Simulation summary

Zr4C2SSe in P-6m2 by GGA-PBEsol => DOS within ~0.2 eV of E_F 0.200 states/eV per atom, shear modulus (VRH average) 119.2 GPa, isotropic Young's modulus in the Voigt–Reuss–Hill (VRH) scheme 290.9 GPa, elastic tensor component C11 304.1 GPa, elastic tensor component C12 93.41 GPa, elastic tensor component C13 111.4 GPa
Sr2GaGe in Amm2, with the lattice vectors of Ca2GaGe by GGA-PBEsol (remark: doubtful) => electron-phonon coupling constant λ 0.334, electronic MFP λ_e (T = 300 K) 3.557 nm
Ca3Hg2Ga in P4/mmm by GGA-PBEsol => average volume per atom 25.0 Å3/atom
Hf2TiS2Se4 in C2/m by r2SCAN+D3(BJ) => a 18.95 angstrom, b-axis length 3.648 angstrom, c-axis length 6.050 angstrom, calculated density 6.231 g/cm^3, mean distance to the closest neighbouring atom 2.554 angstrom, angle β between the conventional lattice vectors a and c 90.15 °
Ba2SrAs2 in P-3m1 by HSE06 hybrid DFT => average volume per atom 36.5 Å3/atom
CuInGa4O8 in F-43m by GGA-PBEsol => bulk modulus B 174 GPa
Nb2TiSnS8 in P-1 by r2SCAN+D3(BJ) => longest S–X distance (X = first-shell neighbor) 2.565 angstrom
SrCaO2 in I4_1/amd by HSE06 hybrid DFT => calculated smallest direct gap 5.007 eV
CaMg2Cu3 in P4/mmm by PET-OMat-S (machine-learned potential) => elastic tensor component C44 30.44 GPa, Poisson's ratio ν_H in the Hill approximation 0.310
Li4Ag4SeS3 in Cm by GGA-PBEsol (remark: doubtful) => mean electronic dielectric constant ε_∞ 6.832, polarization-averaged long-wavelength refractive index 2.614
scheelite-type RbTcO4 in I41/a by GGA-PBEsol => calculated density 3.703 g/cm^3, mean distance to the closest neighbouring atom 1.912 angstrom, a 5.821 angstrom, c-axis length 13.09 angstrom, mean Rb-site bond distance (CN = 8) 2.941 angstrom [lab value: a = 5.758, c = 13.54 Å (diffraction)]
AgCdHgGaTe4 in I-4 by Hartree-Fock => ΔH_mix relative to AgCd2GaTe4 (I-42m) and AgHg2GaTe4 (I-42m) 0.294 meV per atom